Formula & Space group & Case & Functional & Remark & Result & experimental value \\
\hline
Nd$_3$Rh$_3$Si(021) surface & Cmcm, #63 & - & DFT (r2SCAN) & perhaps lowered by a distortion & surface energy per unit area 1.08 J/m² & - \\
MgTi$_3$N$_4$(010) surface & Cmmm, #65 & - & DFT (r2SCAN) & - & surface energy per unit area 1.37 J/m² & - \\
B2 YRh & Pm-3m & - & r²SCAN+rVV10 & - & G-modulus 36 GPa; Young's modulus (Y) 99 GPa & - \\
Be2InSbN4 & Pmn21 & - & Boltzmann equation in r²SCAN & - & off-diagonal share of the lattice thermal conductivity at room temperature from r2SCAN Boltzmann transport 1.95 %; highest-to-lowest directional ratio of lattice thermal conductivity κ$_l$ at room temperature obtained by solving the BTE with r2SCAN force constants 1.36; 300 K lattice thermal conductivity (LTC) in the lowest-κ direction from r2SCAN Boltzmann transport calculations 9.85 W m⁻¹ K⁻¹; mode-averaged phonon linewidth normalized by frequency at room temperature with the r2SCAN meta-GGA 1.5 %; r²SCAN-calculated mean κ$_{ph}$ at room temperature 11.82 W m⁻¹ K⁻¹ & - \\
ScMoO4 & P2/c & - & DFT (r2SCAN) & - & cell volume per atom 11.2 Å³/atom & - \\
alpha-samarium metaborate & - & - & hybrid DFT (HSE06) & - & cell volume per atom 9.9 Å³/atom & volume = 10.00 Å³/atom (diffraction) \\
ordered Sb$_2$Te$_{1.5}$S$_{1.5}$ & R3m, #160 & - & r²SCAN+D4 & - & total magnetic moment per atom 0.00 Bohr magnetons per atom & - \\
La$_2$ZnO$_4$ & Cmce, #64 & - & DFT (r2SCAN) & - & cell volume per atom 14.0 Å³/atom & - \\
Nb$_9$O$_{21}$(AsO$_4$) & I-4, #82 & - & DFT (r2SCAN) & - & total magnetic moment per atom 0.00 Bohr magnetons per atom & - \\
Ta$_3$Te$_2$ & I4/mmm, #139 & - & vdW-DF-cx & - & cell volume per atom 21.9 Å³/atom & - \\
Zr$_3$Al$_2$N & P4$_1$32, #213 & - & Boltzmann equation in the hybrid HSE06 & without scattering by electrons or spins, k-mesh untested; metallic, and in good metals electrons carry most of the heat; the lattice part leaves out scattering by electrons, so may be too high & anisotropy factor κ$_{lat}$(max)/κ$_{lat}$(min) at room temperature from the BTE with the HSE06 hybrid functional 1.00; min. principal κ$_L$ (300 K, BTE, HSE06) 8.31 W m⁻¹ K⁻¹; directionally averaged HSE06 κ$_L$ at room temperature 8.31 W m⁻¹ K⁻¹ & - \\
FeCo$_7$ & Fm-3m, #225 & - & DFT (PBEsol) & - & mean spin polarisation of the phonon-limited current 93 %; max. current spin polarization P$_{max}$ over all directions (e–ph scattering only) 93 %; magnitude of the mean phonon-limited current spin polarization 93 %; phonon contribution to the resistivity at room temperature along the best-conducting axis 2.46 μΩ cm & - \\
BeSiAsP & I2$_1$2$_1$2$_1$, #24 & spin-unpolarized & r²SCAN+rVV10 & - & cell volume per atom 17.7 Å³/atom & - \\
Sr$_3$Ga$_2$P$_4$ & C2/c, #15 & - & r²SCAN+U & - & theoretical density 3.89 g/cc; energy relative to competing phases -13 meV/atom & density = 3.931 g/cm³ (monoclinic, single crystal, 200 K, X-ray density) \\
wolframite-type ScNbO4 & P2/c & - & hybrid DFT (HSE06) & - & formation energy -3.22 eV per atom & - \\
Zr$_2$Co$_2$In & P4/mbm, #127 & - & revTPSS & - & cell volume per atom 16.5 Å³/atom & - \\
GdIn3 & Pm-3m & - & phonons alone in PBEsol, with the spins held in order, at 300 K & - & intrinsic (phonon-limited) resistivity ρ at room temperature 14.17 μΩ cm & - \\
SrTb$_2$O$_4$(001) surface & Pnma, #62 & - & DFT (r2SCAN) & - & surface energy per unit area 0.98 J/m² & - \\
CuRuO4 & Pnc2 & (112) surface & DFT (r2SCAN) & - & surface energy per unit area 0.87 J/m² & - \\
Ti6AuIn & Pm-3 & (312) surface & DFT (PBEsol) & - & surface energy per unit area 2.22 J/m² & - \\
CaSc$_2$O$_4$ (calcium scandate) & Pnma, #62 & - & DFT (r2SCAN) & - & Debye sound velocity 5.36 km s⁻¹; maximum sound velocity over all directions 9.50 km s⁻¹; minimum sound velocity over all directions 4.44 km s⁻¹; polycrystalline acoustic impedance 33.2 MRayl; κ$_{min}$ (Cahill, 300 K) 1.43 W m⁻¹ K⁻¹ & - \\
SrYPd & P2$_1$/c, #14 & - & r²SCAN, from the optical spectrum & - & intraband plasma energy ħω_p 2.07 eV & - \\
Ti5Sn3 & P63/mcm & (11-22) surface & r²SCAN+rVV10 & - & work function φ 4.10 eV & - \\
Cu$_2$ScO$_4$ & C2/c, #15 & - & Boltzmann equation in r²SCAN+U & - & coherence fraction κ$_C$/κ$_L$ at room temperature (r2SCAN+U, BTE) 3.00 %; mean fractional phonon linewidth ⟨Γ/ω⟩ at room temperature from r²SCAN+U 1.1 % & - \\